[DFT (PBEsol)] MgAgZn2 [I4/mmm] (remark: without LO-TO splitting): top optical phonon = 254 cm-1
[SevenNet-l3i5 (machine-learned potential)] MgB2O4 [Cccm] (remark: without LO-TO splitting): top optical phonon = 1163 cm-1
[DFT (PBEsol)] ZnHg3MgTe5 [R3m, No. 160], +1.2% uniaxial strain along [11-20] (remark: without LO-TO splitting): top optical phonon = 257 cm-1
[r2SCAN meta-GGA] Al3InAsSb3 [Cm, No. 8], at 1 GPa (remark: without LO-TO splitting): top optical phonon = 354 cm-1
[AM05] LiO [P42/mnm, No. 136], +1.6% uniaxial strain along [100], other dimensions held (remark: without LO-TO splitting): top optical phonon = 862 cm-1; vs measured: unstrained LiO (P63/mmc): highest zone-centre phonon = 790 cm⁻¹ (powder, Raman)
[r2SCAN meta-GGA] PbSn2Si [P-6m2, No. 187] (remark: without LO-TO splitting): top optical phonon = 409 cm-1
[DFT (PBEsol)] ZnAgAu2 [P4/mmm, No. 123], at 16 GPa (remark: without LO-TO splitting): top optical phonon = 220 cm-1
[r2SCAN meta-GGA] chalcopyrite ZnGeAs2 [I-42d] (remark: without LO-TO splitting): top optical phonon = 272 cm-1; vs measured: highest zone-centre phonon = 276 cm⁻¹ (room-temperature micro-Raman)
[r2SCAN+D3(BJ)-ATM] SbGaO3 [Pcca] (remark: without LO-TO splitting): top optical phonon = 809 cm-1
[r2SCAN meta-GGA] Pb3O4 [Pbam], +1.5% biaxial strain in the (100) plane, other dimensions held (remark: without LO-TO splitting): top optical phonon = 506 cm-1; vs measured: unstrained Pb3O4 (minium, P42/mbc): highest zone-centre phonon = 548 cm⁻¹ (powder, 295 K, micro-Raman)
[r2SCAN meta-GGA] WScCa2S3O3 [P1, No. 1] (remark: without LO-TO splitting): top optical phonon = 792 cm-1
[PET-OMat-S (machine-learned potential)] GeSn10C [P3m1, No. 156] (remark: without LO-TO splitting): top optical phonon = 496 cm-1
[HSE03] In2La4O [I4/mmm, No. 139] (remark: without LO-TO splitting): top optical phonon = 331 cm-1
[r2SCAN meta-GGA] SnSc2Sb [R-3m, No. 166] (remark: without LO-TO splitting): top optical phonon = 237 cm-1
[PET-OMAD-S (machine-learned potential)] SiSn [P-6m2, No. 187], at 3 GPa (remark: without LO-TO splitting): top optical phonon = 451 cm-1
[MACE-MPA-0 (machine-learned potential)] InSrSiH [P3m1, No. 156] (remark: without LO-TO splitting): top optical phonon = 1075 cm-1